Simulation summary

* BiHgAs, (11-20)-oriented slab, about 8 Å thick, with In for the outermost Hg: HSE12s calculated band gap 0.00 eV
* Sr2Ni2SnGe3 [Cm]: PBEsol calculated band gap 0.00 eV
* Ga2Fe3, (10-11)-oriented slab, about 8 Å thick, with Mo for the outermost Fe: r²SCAN calculated band gap 0.00 eV
* Ta2NbGa2 [P4/mbm], (100) surface, 13.7 Å film: LDA calculated band gap 0.00 eV
* Sc3Te2Se2 (1 1 0) surface [C2/m, No. 12], 11.1 Å film: HSE06 calculated band gap 0.00 eV
* Ag2SiTe3 [Cmc21]: PBE0 calculated band gap 1.97 eV
* NpBr3 [P63/m]: HSE06 calculated band gap 3.07 eV
* AgKF2 [Pmma, No. 51]: HSE06 calculated band gap 3.07 eV
* SrZn2Al5 [Immm]: HSE06 calculated band gap 0.00 eV
* RhWNb6 (1 0 0) surface [I4/mmm, No. 139], 9.1 Å film: HSE06 calculated band gap 0.00 eV
* AlCsH2 [Cmcm, No. 63]: vdW-DF calculated band gap 1.05 eV
* Na3Sr2CaSb2Bi (0 1 0) surface [Amm2, No. 38], 7.0 Å film: HSE06 calculated band gap 0.65 eV
* CaTiIr2Ge [I-4m2]: HSE12s calculated band gap 0.00 eV
* PuOBr [P4/nmm, No. 129]: HSE06 (remark: doubtful) calculated band gap 1.61 eV
* Sn2Rh2Sr (1 0 0) surface [I4/mmm, No. 139], 6.6 Å film: HSE06 calculated band gap 0.00 eV
* Ge3Si5 [I-42m]: OFR2 calculated band gap 0.61 eV
* Heusler GaRu2Mn: PBEsol (remark: not the ground state) calculated band gap 0.00 eV
* Ga4PdPtSc2 (0 1 0) surface [Amm2, No. 38], 4.2 Å film: HSE06 calculated band gap 0.00 eV
* GaIn4P5 [I-4, No. 82]: HSE06 calculated band gap 1.58 eV; vs observed: Ga0.2In0.8P (alloy, F-43m): band gap 1.54 eV (single crystal, 300 K, direct, absorption)
* Ir (0001) surface [P63/mmc, No. 194], 4.4 Å film: WC calculated band gap 0.00 eV; vs observed: bulk Ir (Fm-3m): band gap 0 eV (a metal, no gap)
* Al2CuRu3 (10-10) surface [P-3m1, No. 164], 3.6 Å film: HSE06 calculated band gap 0.00 eV
* HfZr4Ag [P4/mmm], (110) surface, 4.4 Å film: r²SCAN calculated band gap 0.00 eV
* Ba2PI [R-3m]: vdW-DF3-opt2 calculated band gap 1.25 eV
* Ga3NiRu2Zr3 [P-62m, No. 189]: r²SCAN calculated band gap 0.00 eV